With r2SCAN+rVV10, we obtain for triclinic K₆In₂NHS₅ (space group P1) (no spin) a formation energy of -1.05 eV per atom.
Calculations on a Va_Ni[0] center in tetragonal VNiPt₂ (space group I4/mmm) with r²SCAN yield a change of the net moment by a vacancy of 0.47 μB.
Calculations on orthorhombic Ca₂HfO₄ (space group Pbam) with r²SCAN yield a bulk modulus of 136 GPa.
With r²SCAN, we obtain for an orthorhombic SrCoGe₂(150) slab (space group Cmcm) a surface energy of 0.83 J/m².
With r2SCAN+rVV10, we obtain for trigonal Au (space group P3̄) a volume of 17.5 Å³ per atom. When Au (Fm-3m) is measured, the volume is 16.96 Å³/atom (diffraction).
Calculations on Ga7TcSi8O28 (space group P1) with PBE0 yield a density of 4.25 g/cm³ and an energy above competing phases of 71 meV/atom.
Calculations on orthorhombic Hf₄Ge₂Si₄SbTe (space group Amm2) with r2SCAN+rVV10 yield a bulk modulus of 116 GPa.
Calculations on cubic perovskite RbPaO₃ with r²SCAN (remark: no self-trapped carrier was found) yield a hole self-trapping energy of 0.00 eV.
Calculations on interstitial He in Ra2BaSrRu2O9 (space group P63/mmc) with r²SCAN (remark: in a cell of 30 atoms) yield a binding energy of one added He atom of -0.76 eV and a volume that one added He atom takes up of 7.2 Å³.
With r²SCAN, we obtain for the (001) surface of PdAgAu (space group Imm2) a surface energy of 1.27 J/m².
Calculations on orthorhombic La₄GeV₃O₁₆ (space group C222) with r2SCAN+U (remark: the magnetic order is undecided) yield a net magnetic moment of 0.04 μB per atom.
Calculations on a Hᵢ center in tetragonal HgBe₄Te₅ (space group I4̄) with the study of a defect (r2SCAN, against HSE06's band edges) yield a defect's formation energy in mid-gap, under the growth that favours it of 1.72 eV.
Calculations on hexagonal Tb₃NiAlO₇ (space group P6₃) with r2SCAN+U yield a volume of 12.1 Å³ per atom.
With r²SCAN, we obtain for Mg21O20 (space group Pmmm) a formation energy of -2.78 eV per atom.
Calculations on orthorhombic AgBiS₂ (space group Pnma) with r²SCAN yield a net magnetic moment of 0.00 μB per atom.
Calculations on a monoclinic Os₂GaAl₃(100) slab (space group C2) with r2SCAN+rVV10 yield a work function of 4.80 eV.
Calculations on monoclinic RaCu₂ThS₄ (space group C2/m) (elements: metals) with r²SCAN yield an energy of the cheapest swap of two unlike atoms of 3.13 eV.
With r²SCAN, we obtain for Ag2PbSe3 (space group Cc) a shear modulus of 10 GPa and a Young's modulus of 28 GPa.
Calculations on NbW2S5Cl (space group Pm) with HSE06+D3 yield a volume of 17.2 Å³ per atom.
With r²SCAN, we obtain for orthorhombic ScAsO₃ (space group Pnma) a density of 4.68 g/cm³, an energy above competing phases of 77 meV/atom and a cohesive energy of 5.54 eV/atom.
Calculations on rhombohedral Ca₂Hf₇O₁₆ (space group R3̄) with evGW0 yield a computed band gap of 6.76 eV.
Calculations on a trigonal Hf₂Zr₂Hg₂C₃(0001) slab (space group P3̄m1) with r²SCAN yield a work function of 4.23 eV.
With r²SCAN, we obtain for orthorhombic CsNi₄As₂ (space group Cmmm) (remark: the magnetic order is undecided) a largest atomic moment of 0.23 μB, a magnetisation of 0.00 T, a size of the spin polarisation at Fermi level of 0.00 % and a lead of parallel spins over the best other order of -1 meV per magnetic atom.
With r²SCAN, we obtain for Ti6Pt7Ge7 (space group R3) (remark: without spin-orbit coupling) a computed band gap of 0.00 eV.